DFT results

| formula | space group | case | method | remark | result | measured |
|---|---|---|---|---|---|---|
| CsK2ScP2O8 | P-3m1 | - | DFT-HSE06 | - | computed electronic band gap 6.19 eV | - |
| TlBiS2 | R-3m | - | PET-OMat-S (machine-learned potential) | - | volume per atom 27.7 Å³ per atom | volume = 26.59 Å³/atom (295 K, diffraction) |
| F6MoRb | No. 148 | - | HSE03 | - | volume per atom 17.7 Å³ per atom | - |
| AgAsCl6K | No. 5 | - | DFT-r2SCAN | - | ΔEf -0.99 eV atom⁻¹ | - |
| IrRuY | No. 74 | +3% biaxial strain in the (001) plane | DFT-PBEsol | - | softest optical mode frequency at q = 0 (negative if unstable) 24.41 1/cm | - |
| Ca2MnO3 | No. 164 | - | DFT-HSE06 | - | computed electronic band gap 3.61 eV | - |
| GaInS2Te | No. 36 | - | HSE06+D3(BJ) | - | volume per atom 24.2 Å³ per atom | - |
| montroydite (mercuric oxide) | - | -1% biaxial strain in the (001) plane | HSE06+D3 | - | softest optical mode frequency at q = 0 (negative if unstable) 35.91 1/cm | - |
| Zr2HfIn3 | P4/mmm | - | DFT-PBEsol | - | resistivity–mean free path product in the basal plane 9.757 10⁻¹⁶ Ω m²; c-axis resistivity–mean free path product 19.19 10⁻¹⁶ Ω m²; Poisson's ratio (Voigt–Reuss–Hill average) 0.274; longitudinal acoustic velocity (polycrystalline average) 4.417 km/s; transverse wave speed cT in a polycrystalline solid 2.465 km/s; elastic Debye temperature θD 295.7 K | - |
| NbSiW | No. 59 | - | DFT-PBEsol | - | softest optical mode frequency at q = 0 (negative if unstable) 117.9 1/cm; EPC constant λ 0.430; electron mean free path at 300 K 4.788 nm | - |
| Ca2LaSe3 | No. 71 | - | MS-PBEl | - | volume per atom 27.5 Å³ per atom | - |
| AlB4N5 | No. 119 | - | GFN1-xTB (tight binding) | - | bulk modulus 297 GPa | - |
| Mo2PtRh | Pmm2 | - | SevenNet-0 (machine-learned potential) | - | bulk modulus 264 GPa | - |
| HfTeS4 | C2/m | - | r2SCAN+D3(BJ)+SOC | - | volume per atom 23.6 Å³ per atom | - |
| MgSbO2F | P21/m | - | rVV10 | without LO-TO splitting | highest Γ-point phonon frequency 638 1/cm | - |
| Ag2Zn2AlGaTe6 | P1 | at 3 GPa | DFT-HSE06 | without LO-TO splitting | highest Γ-point phonon frequency 350 1/cm | - |
| MgSrZn4 | No. 191 | - | DFT-PBEsol | - | softest optical mode frequency at q = 0 (negative if unstable) 82.47 1/cm; ab-plane electron-phonon resistivity at 300 K 8.055 μΩ-cm; phonon resistivity ρph parallel to c at T = 300 K 62.79 μΩ-cm; EPC constant λ 0.371; electron mean free path at 300 K 11.29 nm | - |
| magnesium orthosilicate (Mg2SiO4) | No. 164 | +1.2% uniaxial strain along [1-100] | DFT-r2SCAN | - | lattice parameter a 5.985 Å; lattice parameter c 4.771 Å; mass per unit volume 3.183 g/cm3; average nearest-neighbor distance 1.768 Å; minimum first-shell coordination distance d_min of O 1.615 Å; distance from oxygen to the furthest atom in its first coordination sphere 1.655 Å | unstrained Mg2SiO4 (forsterite, Pnma): density = 3.21 g/cm³ (given as specific gravity) |
| Pd5Ge7 | I4mm | - | SevenNet-l3i5 (machine-learned potential) | - | shear modulus (VRH average) 17.25 GPa; E_VRH 49.18 GPa; second-order elastic constant C11 145.0 GPa; second-order elastic constant C12 102.1 GPa; second-order elastic constant C13 96.55 GPa; second-order elastic constant C33 120.7 GPa | - |
| GeP8Si5 | No. 166 | - | optB86b-vdW | doubtful: it includes the strain energy of another functional's geometry | ΔEf 0.05 eV atom⁻¹ | - |
| BaCaZn2Ge2 | Imm2 | - | optB88-vdW | doubtful: it includes the strain energy of another functional's geometry | ΔEf -0.55 eV atom⁻¹ | - |
| Zr2P2TeSe | Imm2 | - | BEEF-vdW | - | shear modulus (VRH average) 68.91 GPa; E_VRH 167.2 GPa; Poisson's ratio (Voigt–Reuss–Hill average) 0.213; longitudinal acoustic velocity (polycrystalline average) 5.600 km/s; transverse wave speed cT in a polycrystalline solid 3.382 km/s; elastic Debye temperature θD 405.3 K | - |
| C4GePb2Si2Sn | No. 1 | -1% uniaxial strain along [001] | OFR2 | - | computed electronic band gap 0.55 eV | - |
| SnV | No. 139 | - | RPA@r2SCAN | - | ΔE relative to P6/mmm 68.80 meV/atom | - |